Computed values

| compound | symmetry | system | theory | remark | result | measured |
|---|---|---|---|---|---|---|
| CsCoGaF6 | No. 74 | - | r²SCAN | - | largest atomic spin magnetic moment 2.760 μB | - |
| Ru3Co | No. 187 | - | PBEsol | - | largest atomic spin magnetic moment 0.000 μB | - |
| K2Co2O3 | No. 14 | - | r²SCAN | - | largest atomic spin magnetic moment 2.490 μB | - |
| CrFe3O6 | No. 146 | - | PBE+U | - | largest atomic spin magnetic moment 4.179 μB | - |
| K2NiO2 | I4/mmm | -2.4% biaxial strain in the (001) plane | PW91 | - | largest atomic spin magnetic moment 1.265 μB; E_strain 4.355 meV per atom; direction-averaged in-plane stress σip (positive for tension) -1.508 GPa | - |
| Sr3Ni2Sn4O14 | C2 | - | PBE+U | - | largest atomic spin magnetic moment 2.090 μB | - |
| BaSr3V4O12 | No. 123 | - | r²SCAN | - | largest atomic spin magnetic moment 1.110 μB | - |
| BaMnSb2 | No. 139 | +3% (001) biaxial strain | r²SCAN | - | largest atomic spin magnetic moment 4.062 μB | BaMnSb2 (I4/mmm): ordered moment = 3.95 μB (for Mn, at 4 K, by neutron diffraction, on a single crystal) |
| NiHgF3 | No. 221 | magnetic moments reversed on every other (001) plane | PBEsol | - | largest atomic spin magnetic moment 1.606 μB; E − E(FM start) -86.81 meV per Ni atom | - |
| MnNiF4 | No. 65 | lattice fixed to that of FeNiF4 | LAK | - | largest atomic spin magnetic moment 4.618 μB | - |
| Sr3V2AlO9 | No. 8 | - | PBE+U | - | largest atomic spin magnetic moment 0.970 μB | - |
| La3FeAl2O9 | No. 123 | - | SCAN | doubtful | largest atomic spin magnetic moment 2.215 μB | - |
| NiAl2F9 | No. 63 | - | r²SCAN | - | largest atomic spin magnetic moment 2.210 μB | - |
| K3Mn2NiO6 | No. 2 | - | PBE+U | - | largest atomic spin magnetic moment 3.820 μB | - |
| Sr2LaMn3O7 | No. 47 | - | PBE+U | - | largest atomic spin magnetic moment 4.290 μB | - |
| HgMnHfF7 | No. 63 | - | PBE+U | - | largest atomic spin magnetic moment 4.690 μB | - |